At the PBEsol level, Ti₄CN₃ in #166 ((0001)-plane biaxial strain: -3%) shows an average volume per atom of 9.1 Å³ per atom.
At the PBEsol level, Rb2PbCuBr6 in Fm-3m shows an average volume per atom of 31.8 Å³ per atom.
According to PBEsol, HfW₂TiO₈ in #6 (uniaxial strain ∥ [010]: -2%) has an average volume per atom of 11.2 Å³ per atom.
At the PBE level, Sc₂O₃ in #167 shows an average volume per atom of 11.9 Å³ per atom. In experiments on Sc2O3 (Ia-3), the volume is 11.89 Å³/atom (296 K, diffraction).
According to PET-OMAD-S (machine-learned potential), wurtzite BN ((0001)-plane biaxial strain: -2.4%) has an average volume per atom of 5.6 Å³ per atom. When unstrained BN (F-43m) is measured, the volume is 5.91 Å³/atom (diffraction).
At the PBE level, CdHgTe2 in Pmn21 shows an average volume per atom of 36.6 Å³ per atom.
According to PET-OMAD-S (machine-learned potential), Al2Sc3N5 in Immm has an average volume per atom of 10.1 Å³ per atom.
At the PBE level, PdPb2 in I4/mcm (+3% uniaxial strain along [001]) shows an average volume per atom of 24.5 Å³ per atom. When unstrained PdPb2 (I4/mcm) is measured, the volume is 22.95 Å³/atom (diffraction).
According to SevenNet-0 (machine-learned potential), SrCl₂ in #58 (remark: doubtful) has an average volume per atom of 34.4 Å³ per atom. Measurements on SrCl2 (Fm-3m) find a volume of 28.30 Å³/atom (diffraction).
At the PET-OMat-S (machine-learned potential) level, Pt₂PdNiSi₄ in #6 ((001)-plane biaxial strain: -1%) shows an average volume per atom of 14.3 Å³ per atom.
At the PBEsol level, spinel MgIn₂O₄ (at 10 gigapascals) shows an average volume per atom of 12.1 Å³ per atom.
At the PET-OMAD-S (machine-learned potential) level, CuInSn₂P₄ in #82 shows an average volume per atom of 23.1 Å³ per atom.